DFT results

With DFT (PBEsol), we obtain for MnRuBi4 in P2/m (remark: not the ground state) a D(E) averaged from about 0.2 eV below to about 0.2 eV above E_F of 0.616 states/eV per atom, a spin polarization near the Fermi level of -42.39 %, a polycrystalline shear modulus in the Voigt-Reuss-Hill approximation of 38.60 GPa, a Young's modulus E in the Hill approximation of 98.39 GPa, a largest local spin magnetic moment μ_spin of 2.736 μ_B and a ν_VRH of 0.275. Calculations on Li2SnGeS4 in I-42m with DFT (PBEsol) yield a density of 3.511 g/cc, an average nearest-neighbour interatomic distance of 2.371 Å, a unit-cell edge length a of 6.480 Å, a cell length c of 7.512 Å and an average Sn-site bond length (8 nearest neighbors) of 3.061 Å. With HSE06 hybrid DFT, we obtain for BaMgAg2V2O8 in P-3 (under uniaxial strain of +1.5% in the [1-100] direction) (remark: without LO-TO splitting) a highest optical phonon frequency at Γ of 912 1/cm. Calculations on Y2S3 in R-3c with DFT (PBEsol) yield a volume of 25 Å3/atom. As measured, Y2S3 (P21/m) has a volume of 23.57 Å³/atom (293 K, diffraction). With DFT (PBEsol), we obtain for Pb3STe2 in I4/mmm a volume of 31 Å3/atom. Calculations on trigonal Se (under biaxial strain of -1.5% in the (10-10) plane) with rVV10 yield an energy relative to the unstrained structure of 2.075 meV atom⁻¹ and a half-trace of the in-plane stress tensor (compression negative) of -0.823 GPa. Calculations on Ni2AuZn in C2/m with PET-OMat-S (machine-learned potential) yield a volume of 13 Å3/atom. With HSE06 hybrid DFT, we obtain for LaMg6Al2 in P4/mmm a heat of formation of -0.2 eV atom⁻¹. Calculations on ZrSi5C6 in R3 with LAK yield a CBM effective mass of 0.50 m_0. Calculations on ordered Cd0.2Hg0.4Zn0.4Se in R3m with r2SCAN meta-GGA yield a volume of 27 Å3/atom. Calculations on IrPt2Pd in P4/mmm with r²SCAN+rVV10 yield a volume of 15 Å3/atom. Calculations on BaFeRhP2 in I-4m2 (-0.5% uniaxial strain along [001]) with r²SCAN+rVV10 yield a D(E) averaged from about 0.2 eV below to about 0.2 eV above E_F of 0.369 states/eV per atom, an energy relative to the unstrained structure of 0.152 meV atom⁻¹ and a uniaxial stress σ (positive in tension) of -0.555 GPa. Calculations on FrCsKLaI6 in F-43m with PET-MAD-S 1.6+D3(BJ) (machine-learned potential) yield a volume of 53 Å3/atom. With optB86b-vdW, we obtain for FeNi5 in P2/m a D(E) averaged from about 0.4 eV below to about 0.4 eV above E_F of 1.057 states/eV per atom, a spin polarization near the Fermi level of -58.46 % and a largest local spin magnetic moment μ_spin of 2.786 μ_B. With LAK, we obtain for Ba2SnPb3O6 in P1 a calculated electronic band gap of 2.0 eV. With r2SCAN meta-GGA, we obtain for Ti3W3Si4 in Amm2 a D(E) averaged from about 0.2 eV below to about 0.2 eV above E_F of 0.593 states/eV per atom. With SevenNet-l3i5 (machine-learned potential), we obtain for Cu2MgGeSe4 in I-4 a polycrystalline shear modulus in the Voigt-Reuss-Hill approximation of 18.41 GPa, a Young's modulus E in the Hill approximation of 49.90 GPa, a C11 of 73.66 GPa, a C12 of 49.27 GPa, a C13 of 49.89 GPa and a C33 of 72.80 GPa. Calculations on rock-salt SnTe in Fm-3m (-2.25% axial strain along [001] at fixed cross-section) with DFT (PBEsol) yield a lowest optical phonon frequency at Γ (imaginary shown as negative) of 32.66 1/cm. With vdW-DF3-opt1, we obtain for Ba2AuSb in P4/mmm a volume of 34 Å3/atom. With HSE06 hybrid DFT, we obtain for Bi2Se2Te in I4/mmm a D(E) averaged from about 0.2 eV below to about 0.2 eV above E_F of 0.270 states/eV per atom. With LAK, we obtain for CdGa2SnAs4 in I-42m (remark: doubtful: it includes the strain energy of another functional's geometry) a heat of formation of -0.3 eV atom⁻¹. With PET-MAD-S 1.6 (machine-learned potential), we obtain for brownmillerite Sr2In2O5 (under uniaxial strain of -0.8% in the [100] direction) a volume of 16 Å3/atom. Experiment gives unstrained Sr2In2O5 (Ima2) a volume of 15.46 Å³/atom (diffraction). Calculations on Ca3Sc4O9 in R3 with DFT (PBEsol) (remark: without LO-TO splitting) yield a highest optical phonon frequency at Γ of 709 1/cm. With rVV10, we obtain for TaWV2S8 in Pmm2 (under biaxial strain of +1.6% in the (010) plane) a lowest optical phonon frequency at Γ (imaginary shown as negative) of 22.40 1/cm. With HSE06 hybrid DFT, we obtain for Ba3Zn3SbAs2H3 in R3 a calculated minimum vertical band gap of 1.964 eV. With r2SCAN meta-GGA, we obtain for CSi3 in Cm a volume of 15 Å3/atom. Calculations on KAlO2 in C2 with DFT (PBEsol) yield a calculated electronic band gap of 3.5 eV. With r2SCAN meta-GGA, we obtain for B3PAsSb in P3m1 (P = 4 GPa) (remark: without LO-TO splitting) a highest optical phonon frequency at Γ of 807 1/cm. With HSE12s, we obtain for InNiCu2Sn8 in I4/mmm a calculated electronic band gap of 0.0 eV. With DFT (PBEsol), we obtain for InGaZnO4 in R3m a lowest optical phonon frequency at Γ (imaginary shown as negative) of 87.82 1/cm, a lattice thermal conductivity (κ_xx + κ_yy + κ_zz)/3 at room temperature of 21.67 W m-1 K-1, a κ_ph(300 K) perpendicular to the c axis of 23.84 W m-1 K-1, a c-axis phonon thermal conductivity κ_ph at room temperature of 17.34 W m-1 K-1 and an isotropic average of the lattice thermal conductivity tensor at room temperature in the absence of isotopic disorder of 22.13 W m-1 K-1. With PET-OMAD-S (machine-learned potential), we obtain for ordered Cs0.5Rb1.5KAs in P3m1 a volume of 40 Å3/atom. With r2SCAN meta-GGA, we obtain for MgGeN2 in P3m1 (under uniaxial strain of -3% in the [0001] direction) a ⟨ε_⊥⟩ of 0.637 %.